First-principles data

ZnTeO4 (space group P2/c) (+3.6% biaxial strain in the (010) plane) was studied in HSE06, where its V/N equals 12 Å³/atom.
CoNiZnGe (space group I-4m2) was studied in r2SCAN, where its V/N equals 12 Å³/atom.
Within PET-OMat-S (machine-learned potential), Hg5S2SeTe2 (space group #160) is found to have a V/N of 32 Å³/atom.
beta-strontium cyanamide (pressure: 2 GPa) was studied in PET-OMat-S (machine-learned potential), where its V/N equals 17 Å³/atom. Measurements on SrCN2 (R-3m) at ambient pressure find a volume of 17.12 Å³/atom (293 K, diffraction).
Within r2SCAN, ilmenite NiTiO3 (space group R-3) (remark: not the ground state) is found to have a V/N of 10 Å³/atom. As measured, NiTiO3 (R-3) has a volume of 10.11 Å³/atom (diffraction).
PdTi5 (space group #65) (+3% strain applied along the [100] axis) was studied in HSE06, where its V/N equals 17 Å³/atom.
cadmium stannate (space group #55) was studied in PBEsol, where its V/N equals 13 Å³/atom. As measured, it has a volume of 12.51 Å³/atom (diffraction).
Within PET-MAD-S 1.6 (machine-learned potential), Al2InAsSb2 (space group #8) is found to have a V/N of 29 Å³/atom.
Sn3Ge4 (space group #166) was studied in PBEsol, where its V/N equals 28 Å³/atom.
Within r2SCAN, MoSiC2 (space group #31) is found to have a V/N of 12 Å³/atom.
CoCa3C4 (space group #12) was studied in HSEsol, where its V/N equals 15 Å³/atom.
Within r2SCAN, Sr2PbSe3 (space group P-3m1) is found to have a V/N of 31 Å³/atom.
Within SevenNet-0+D3(BJ) (machine-learned potential), HgRbKTe (space group #216) is found to have a V/N of 36 Å³/atom.
Within PBEsol, Zn4YCa (space group #71) is found to have a V/N of 20 Å³/atom.
Within PET-OMat-S (machine-learned potential), Ni2Sc2Si (space group #71) is found to have a V/N of 16 Å³/atom.
Within r2SCAN, AlIn2As3 (space group #164) is found to have a V/N of 21 Å³/atom.
ZrCu4Al (space group F-43m) was studied in LDA, where its V/N equals 13 Å³/atom.
Within PET-MAD-S 1.6 (machine-learned potential), GaPSSe3 (space group #1) ((001)-plane biaxial strain: +1%) is found to have a V/N of 26 Å³/atom.
Cs3CuF6 (space group P-1) (at 2 GPa) was studied in PBEsol, where its V/N equals 19 Å³/atom.
CdCa4SrSe6 (space group #12) was studied in PET-OMAD-S (machine-learned potential), where its V/N equals 26 Å³/atom.
Within rev-vdW-DF2, gold(I) cyanide (space group #183) is found to have a V/N of 17 Å³/atom.
TiOsTe (space group F-43m) was studied in N12, where its V/N equals 19 Å³/atom.
Within PBEsol, NbTi2ZrGe2 (space group #99) is found to have a V/N of 17 Å³/atom.
NbTaHf (space group #107) was studied in r2SCAN, where its V/N equals 19 Å³/atom.
Within PBEsol, tantalum monoboride (space group #63) is found to have a V/N of 11 Å³/atom. Measurements on it find a volume of 11.21 Å³/atom (diffraction).
B5P2As2Sb (space group #160) was studied in r2SCAN, where its V/N equals 14 Å³/atom.
Within r2SCAN, Ag2B2SSe3 (space group #5) is found to have a V/N of 18 Å³/atom.
Within r²SCAN+rVV10, CoReB2 (space group #38) is found to have a V/N of 9 Å³/atom.
Ge3Si (space group #51) ((010)-plane biaxial strain: -3%) was studied in rSCAN, where its V/N equals 21 Å³/atom.
Within optPBE-vdW, chalcopyrite zinc tin arsenide (space group #122) ((001)-plane biaxial strain: -0.5%) is found to have a V/N of 27 Å³/atom. In experiments on unstrained ZnSnAs2 (I-42d), the volume is 25.04 Å³/atom (diffraction).
Zn2SrCs2SeS3 (space group #8) was studied in PBEsol, where its V/N equals 28 Å³/atom.
CuSn3O4 (space group #38) was studied in r²SCAN+rVV10, where its V/N equals 17 Å³/atom.